{"compound": "Ta2Nb2AsP3", "space_group": "Pmm2", "method": "PET-OMat-S (machine-learned potential)", "volume [Å³ per atom]": 16.5}
{"compound": "Sb2S2Se", "space_group": "R-3m", "system": "-0.75% biaxial strain in the (0001) plane", "method": "r2SCAN+D3(BJ)", "volume [Å³ per atom]": 25.0}
{"compound": "SiC", "space_group": "I2_12_12_1", "method": "DFT (r2SCAN)", "volume [Å³ per atom]": 11.0, "observed": "SiC (R3m): volume = 10.34 Å³/atom (diffraction)"}
{"compound": "Sc2NbPt6Ni3 intermetallic", "space_group": "C2/m", "method": "MS-B86bl", "volume [Å³ per atom]": 14.5}
{"compound": "BaCaCuIn intermetallic", "space_group": "R3m", "method": "PET-OMat-S (machine-learned potential)", "volume [Å³ per atom]": 35.4}
{"compound": "CdAl4As4S", "space_group": "R3m", "method": "DFT (r2SCAN)", "volume [Å³ per atom]": 23.3}
{"compound": "cristobalite-type AlPO4", "space_group": "I-4", "system": "+2.25% uniaxial strain parallel to [100]", "method": "hybrid DFT (HSE06)", "volume [Å³ per atom]": 16.4, "observed": "unstrained AlPO4 (P3221): volume = 12.88 Å³/atom (298 K, diffraction)"}
{"compound": "SnSe2 (tin selenide)", "space_group": "Pbcn", "method": "hybrid DFT (HSE06)", "volume [Å³ per atom]": 26.2, "observed": "SnSe2 (P-3m1): volume = 25.64 Å³/atom (diffraction)"}
{"compound": "LiGaSeS", "space_group": "I2_12_12_1", "method": "WC", "volume [Å³ per atom]": 21.6}
{"compound": "GeAs2", "space_group": "Pa-3", "method": "DFT (PBEsol)", "volume [Å³ per atom]": 20.4}
{"compound": "Ga2CS", "space_group": "I-42d", "method": "PBEsol+D3(BJ)", "volume [Å³ per atom]": 15.6}
{"compound": "SrSn2Sb2", "space_group": "R-3m", "method": "DFT (r2SCAN)", "volume [Å³ per atom]": 38.5}
{"compound": "Ba2SrNa", "space_group": "Pmmm", "method": "TM", "volume [Å³ per atom]": 53.5}
{"compound": "Sr2YSbO6", "space_group": "C2/m", "method": "DFT (PBEsol)", "volume [Å³ per atom]": 14.0}
{"compound": "MgZn5S2Te4", "space_group": "Cm", "method": "DFT (PBEsol)", "volume [Å³ per atom]": 25.4}
{"compound": "TiNbMoIr intermetallic", "space_group": "F-43m", "method": "BEEF-vdW", "volume [Å³ per atom]": 16.0}